Compound  Space group  Case  Functional  Remark  Result  expt.
ScSbSeTe2  -  free-standing 2D crystal  HSE03  -  theoretical direct gap E_g,dir 1.243 eV  -
ordered Sn0.5Si0.5O2  No. 65  -  PBE  -  atomic volume 10.2 Å³/atom  -
MgHf2O5  No. 63  at 5 GPa  MACE-MPA-0 (machine-learned potential)  -  atomic volume 13.1 Å³/atom  -
AgCuSn  No. 107  at 4 GPa  r2SCAN  -  a-axis lattice constant 3.502 Å; c lattice constant 8.345 Å; density 9.412 g/cc; mean distance to the closest neighbouring atom 2.735 Å; min. Sn–1NN distance 2.713 Å; first-shell Sn bond distance (max.) 2.875 Å  -
ordered Ga0.75Al0.25Sb  No. 6  -  PBEsol  -  a-axis lattice constant 7.112 Å; cell length b 4.314 Å; c lattice constant 7.474 Å; density 5.237 g/cc; mean distance to the closest neighbouring atom 2.645 Å  -
ZrSi5N8  No. 82  -  PET-OMat-S+D3(BJ) (machine-learned potential)  -  atomic volume 10.5 Å³/atom  -
WMoS4  P-6m2  +1% biaxial strain in the (0001) plane  GW (G0W0@PBE)  -  theoretical band gap 1.25 eV  unstrained WMoS4 (alloy, P63/mmc): band gap 1.4 eV (photoluminescence at ambient conditions)
ScAlNb2O8  No. 21  +1.2% biaxial strain in the (010) plane  r2SCAN  doubtful  electron effective mass m* 0.53 m_e  -
PdSe  No. 84  -1% uniaxial strain along [100]  MACE-MPA-0 (machine-learned potential)  -  strain energy E_s 0.371 meV/atom; σ_uniaxial (tensile > 0) -0.569 GPa  -
SrZrO3  P4/mbm  -  PBEsol  -  energy relative to the Pnma phase 18.72 meV/atom  -
InLiO  No. 12  -  PBE  -  frequency of the lowest Γ-point optical mode (negative values denote imaginary frequencies) -174.3 1/cm  -
ordered PbZr0.5Ti0.5O3  No. 99  -1% uniaxial strain along [110]  PET-MAD-S 1.6 (machine-learned potential)  -  strain energy E_s 0.703 meV/atom; σ_uniaxial (tensile > 0) -1.659 GPa  -
ScAl2N3  No. 156  -  PBEsol  -  a-axis lattice constant 3.193 Å; c lattice constant 7.953 Å; density 3.333 g/cc; mean distance to the closest neighbouring atom 1.925 Å  -
GeTe  No. 72  -  rVV10  -  formation energy per atom 0.06 eV atom⁻¹  GeTe (R3m): formation enthalpy -33.4 kJ/mol (298 K)
YInAl2As4  P4/mmm  -  PET-OMAD-S (machine-learned potential)  -  Hill shear modulus 33.41 GPa; Young's modulus (Voigt–Reuss–Hill average) 87.65 GPa; C11 128.6 GPa; C12 68.77 GPa; C13 37.92 GPa; C33 151.8 GPa  -
KBiTe2  No. 166  -  PBE  -  Hill shear modulus 14.26 GPa; Young's modulus (Voigt–Reuss–Hill average) 35.90 GPa; C11 47.85 GPa; C12 12.77 GPa; C13 16.09 GPa  -
HfGeSi2O8  No. 3  on the lattice of HfSnSi2O8  r2SCAN  -  mean distance to the closest neighbouring atom 1.851 Å; ⟨d_NN⟩ (Ge site, 6-fold coordination) 1.949 Å  -
Au2Ag3Pd3  P4mm  -  PET-MAD-S 1.6 (machine-learned potential)  without LO-TO splitting  top zone-centre optical mode 183 1/cm  -
AlSbP2Br2  No. 10  -  PBEsol  -  ⟨d_NN⟩ (Br site, 4-fold coordination) 2.882 Å  -
ZrNCl  -  free-standing 2D crystal, +1.5% uniaxial strain in its plane, at right angles to a shortest lattice vector, other dimensions held  LDA  -  E_vac − E_VBM 6.97 eV  -
NaLiSbNbS6  No. 146  +1.5% uniaxial strain along [0001]  HSE06@PBE  -  theoretical band gap 1.36 eV  -
lepidocrocite (HFeO2)  No. 63  at 2.5 GPa  r2SCAN  not the ground state  magnetic moment 1.25 Bohr magnetons per atom  -
Hf5CN4  No. 166  +0.75% biaxial strain in the (0001) plane  LDA  -  density of states within about 0.2 eV of the Fermi energy 0.275 states/eV per atom; strain energy E_s 1.871 meV/atom; average in-plane stress (tensile positive) 4.004 GPa  -
rhombohedral Bi  R-3m  +4.5% shear strain between [1-100] and [0001]  PBEsol  doubtful: the k-mesh, or the interpolation on it, may be too coarse  density of states within about 0.2 eV of the Fermi energy 0.070 states/eV per atom  -